According to GLLB-SC, an atomically thin sheet of In3GaSe4 (in-plane εxx = εyy = +4%) has a calculated E_gap of 1.95 eV. As measured, unstrained WMoS4 (alloy, P63/mmc) has a band gap of 1.4 eV (photoluminescence at ambient conditions). According to GW (G0W0@LDA), WMoS4 [P-6m2] (+3.6% uniaxial strain along [0001]) has a calculated E_gap of 1.50 eV.